SevenNet-l3i5 (machine-learned potential) gives ordered Mg0.5Cd0.5SnAs2 (I-4) (remark: without LO-TO splitting) a highest optical phonon frequency at Γ of 265 cm⁻¹.

LDA predicts that BeTe (beryllium telluride) (P4_2/mnm) (remark: without LO-TO splitting) has a highest optical phonon frequency at Γ of 525 cm⁻¹. In the lab, BeTe (F-43m) shows a highest zone-centre phonon of 461 cm⁻¹ (film, Raman scattering).

N12 gives Al4NP2Bi (Pmm2) (remark: doubtful: it relaxed to a cell whose proportions differ from the given one's by over 8%; without LO-TO splitting) a highest optical phonon frequency at Γ of 581 cm⁻¹.

HISS gives L12 NbRh3 (-3% biaxial strain in the (111) plane, other dimensions held) (remark: without LO-TO splitting) a highest optical phonon frequency at Γ of 300 cm⁻¹.

r2SCAN+D3(BJ) gives CsYHgBr6 (P312) (at 3 GPa) (remark: without LO-TO splitting) a highest optical phonon frequency at Γ of 217 cm⁻¹.

HSE06 gives HgGa2SeTe3 (P1) (remark: without LO-TO splitting) a highest optical phonon frequency at Γ of 232 cm⁻¹.

SevenNet-l3i5 (machine-learned potential) gives SrAlF6 (Fm-3m) (remark: without LO-TO splitting) a highest optical phonon frequency at Γ of 576 cm⁻¹.

HSEsol predicts that Sc6YBiO12 (R-3) (remark: without LO-TO splitting) has a highest optical phonon frequency at Γ of 651 cm⁻¹.

r²SCAN predicts that Sc2CH2 (P-3m1) (+0.5% biaxial strain in the (0001) plane) (remark: without LO-TO splitting) has a highest optical phonon frequency at Γ of 1169 cm⁻¹.

PBEsol predicts that Zr2Ti3VC6 (P4/mmm) (remark: without LO-TO splitting) has a highest optical phonon frequency at Γ of 727 cm⁻¹.

vdW-DF2 predicts that Ta3Nb3As3Sb2P (C2) (remark: without LO-TO splitting) has a highest optical phonon frequency at Γ of 310 cm⁻¹.

PBEsol gives MgMoO4 (Cmcm) (remark: without LO-TO splitting) a highest optical phonon frequency at Γ of 951 cm⁻¹.